First-principles data

Q: What does MACE-MPA-0 (machine-learned potential) give for orthorhombic ScGaAlN$_{3}$ in Imm2, orthorhombic (biaxially strained by -3% in the (001) plane)?
A: The energy relative to the unstrained structure is 27.54 meV atom⁻¹ and the ⟨σ$_{∥}$⟩ (tension positive) is -15.20 GPa.

Q: What does r2SCAN+SOC give for trigonal Ta$_{4}$V$_{2}$C$_{3}$ in P3m1, trigonal (using the Ta$_{4}$Nb$_{2}$C$_{3}$ cell parameters)?
A: The density of states within about 0.2 eV of the Fermi energy is 0.324 states/eV per atom.

Task: estimate the PET-OMAD-S (machine-learned potential) result for AgCu2AsS4 in I-42m (remark: without LO-TO splitting).
Answer: highest phonon wavenumber at q = 0 (without LO–TO splitting) 330 1/cm

Task: estimate the PBEsol result for orthorhombic LaCuOS in Cmme, orthorhombic.
Answer: computed E$_{gap}$ 1.21 eV
Measurements on LaCuOS (P4/nmm) find a band gap of 3.1 eV (298 K).

Task: estimate the r2SCAN result for tetragonal TiNbMoAl in P4mm, tetragonal (under +1.8% shear between [001] and [110]) (remark: without LO-TO splitting).
Answer: highest phonon wavenumber at q = 0 (without LO–TO splitting) 317 1/cm

Q: What does HSE06 give for cubic MgRhPdZn in F$\bar{4}$3m, cubic?
A: The density of states within about 0.2 eV of the Fermi energy is 0.199 states/eV per atom and the mean Fermi velocity ⟨v$_{F}$⟩ is 9.157 10⁵ m/s.

Q: What does revTPSS give for tetragonal Ca$_{3}$ZnN$_{2}$O in P4/mmm, tetragonal?
A: The direction-averaged hole mass m$_{h}$ (harmonic mean) is 0.676 m0.

Q: What does rVV10 give for hexagonal BN in P$\bar{6}$m2, hexagonal?
A: The volume per atom is 9.1 A^3/atom.
In the lab, BN (F-43m) shows a volume of 5.91 Å³/atom (diffraction).